## CdGaNO (No. 29), (100) face, 11.6 Å thick film
HISS results
calculated band gap: 2.39 eV

## Fe2Co2PtNi (No. 164), (10-10) face, 3.5 Å thick film
PBEsol+SOC results
calculated band gap: 0.00 eV

## HgBi2 (No. 164)
HISS+SOC results
calculated band gap: 0.00 eV

## Sc6RuTe2 (P-62m)
LDA (VWN) results
calculated band gap: 0.00 eV

## Ti2Al3, slab cut parallel to the (100) plane, film thickness ~8 Å, {110}-oriented with respect to the parent cubic axes, Mg in place of the outermost Al
HSE results
calculated band gap: 0.00 eV

## Pb2GeBr6 (P-31m)
DD-r2SCANH results
calculated band gap: 3.53 eV

## Ti5WZn2 (No. 139), (100) face, 4.5 Å thick film
r²SCAN results
calculated band gap: 0.00 eV

## Cu3AgPb2Te6 (P1)
r²SCAN results
calculated band gap: 0.00 eV

## wurtzite SiGe (P63mc)
HSE results
calculated band gap: 0.99 eV
experiment: Si0.5Ge0.5 (alloy, amorphous): optical gap 1.45 eV (film, hydrogenated a-Si,Ge:H, about 50 at.% Ge, glow discharge, Tauc plot)

## NiAu2 (I4/mmm), (110) surface, 10.0 Å film
LDA results
calculated band gap: 0.00 eV

## La2Ni3Si2 (No. 12), (001) face, 17.8 Å thick film
HSE results
calculated band gap: 0.00 eV

## Ta5Mn4Fe (No. 123), (110) face, 8.6 Å thick film
HISS results
calculated band gap: 0.00 eV

## DyNi2Ge2 (No. 139)
HSE12 results
calculated band gap: 0.00 eV

## HfTiV2O8, slab cut parallel to the (100) plane, ~10 Å thick, indexed on the ordered crystal's axes, outermost O replaced by S
HSE results
calculated band gap: 0.00 eV

## Cu2MoBr6 (R-3), sheet, 2 layers
HSE06+D3(BJ) results
remark: doubtful
calculated band gap: 0.36 eV

## Ni5AlSe2 (No. 139)
HISS results
calculated band gap: 0.00 eV

## YTaN2O (No. 62), (100) face, 11.4 Å thick film
HISS+SOC results
calculated band gap: 3.58 eV
experiment: bulk YTaN2O (alloy, Pnma): band gap 2.1 eV (diffuse reflectance)

## CuGaOS (P21/c), (001) surface, 8.8 Å film
HSE results
calculated band gap: 2.48 eV

## Co4Ga3Ge (No. 123), (110) face, 8.0 Å thick film
r²SCAN results
calculated band gap: 0.00 eV

## Au3Sn3BiSb2 (No. 1)
HSE results
calculated band gap: 0.00 eV

## TiVMo2N4 (No. 187)
PBEsol+DMFT results
calculated band gap: 0.00 eV

## Pd2AgCu3 (No. 123), (101) face, 5.7 Å thick film
GGA-PBEsol results
calculated band gap: 0.00 eV

## Au2Ag6Sb (No. 71), (010) face, 8.7 Å thick film
r2SCAN+rVV10 results
calculated band gap: 0.00 eV

## Pt2Ag3 (No. 84)
HSE results
calculated band gap: 0.00 eV

## Cs2Cd2SPo2 (No. 12), (010) face, 11.8 Å thick film
HSE results
calculated band gap: 2.09 eV

## SrZnIn2Sn (No. 107)
HSE12s results
calculated band gap: 0.00 eV

## SnPb2TeO4Br2 (No. 38)
B3PW91 results
calculated band gap: 2.64 eV

## perovskite YGaO3 (No. 62), (100) face, 5.5 Å thick film
GGA-PBEsol results
calculated band gap: 2.70 eV

## Rb2SnZn2Te4 (No. 12)
HISS+SOC results
calculated band gap: 1.12 eV

## Sr2GeS4 (No. 70)
LDA results
calculated band gap: 2.06 eV

## WMoS2Se2 (No. 12), two-dimensional crystal, 1L
HSE06+D3 results
calculated band gap: 2.21 eV
experiment: WMoS2Se2 (alloy, P63/mmc): optical gap 1.74 eV (nanostructure, UV-Vis absorbance)

## CaIrIn2 (No. 63), (001) face, 8.0 Å thick film
r²SCAN results
calculated band gap: 0.00 eV